According to HSE06, lithium lead iridium hydride (LiPbIrH₆) (No. 216) has a density of 7.055 g/cm³, a mean distance to the nearest neighbour of 1.874 Å, a lattice constant a of 7.295 Å and a mean distance from the Li site to its 12 nearest neighbours of 2.584 Å.
At the LDA level, rock-salt tantalum carbide (No. 225) shows a volume of 10.7 Å³/atom. Measurements on it find a volume of 11.04 Å³/atom (diffraction).
At the AM05+U level, cadmium zinc indium oxide (CdZn₂In₂O₆) (No. 160) shows a calculated band gap of 0.77 eV.
According to HISS, intermetallic Mg₃Pd₃Zn₂ (No. 71) (remark: doubtful: it relaxed to a cell whose proportions differ from the given one's by over 8%) has a calculated band gap of 0.00 eV.
At the HSE06 level, PbSbO₂F (No. 11) shows a calculated band gap of 3.57 eV.
According to HSE06, Si₃GeSn₂ (No. 156) has a lattice constant a of 4.139 Å, a lattice constant c of 10.16 Å, a density of 4.346 g/cm³, a mean distance to the nearest neighbour of 2.477 Å, a shortest distance from Ge to its first shell of neighbours of 2.501 Å and a longest distance from Ge to its first shell of neighbours of 2.655 Å.
According to PBEsol, gold tin antimonide (Au₂SnSb) (No. 166) ((112̄0) in-plane biaxial strain of +1.5%) has a density of states within about 0.2 eV of the Fermi level of 0.463 states/eV per atom, a mean Fermi velocity of 10.05 10⁵ m/s, an energy relative to the unstrained cell of 2.907 meV/atom and a mean in-plane stress, positive in tension of 1.264 GPa.
According to LDA, Ge₆SiC (No. 160) (-1% [0001] uniaxial strain) has a volume of 18.7 Å³/atom.
According to PBEsol, intermetallic W₃Ir₅ (No. 38) has a lowest optical phonon at the zone centre (negative if imaginary) of 104.0 cm⁻¹.
At the OFR2 level, intermetallic Hf₃Zn₂In (No. 123) (+0.5% [001] uniaxial strain) shows a density of states within about 0.2 eV of the Fermi level of 0.740 states/eV per atom.
At the SevenNet-0 (machine-learned potential) level, ZnNiSb2 (P-3m1) (remark: without LO-TO splitting) shows a highest zone-center phonon of 218 cm-1.
At the HSE06 level, Ga2Al3P4As (Imm2) (at 8 GPa) shows a calculated smallest direct gap of 2.127 eV.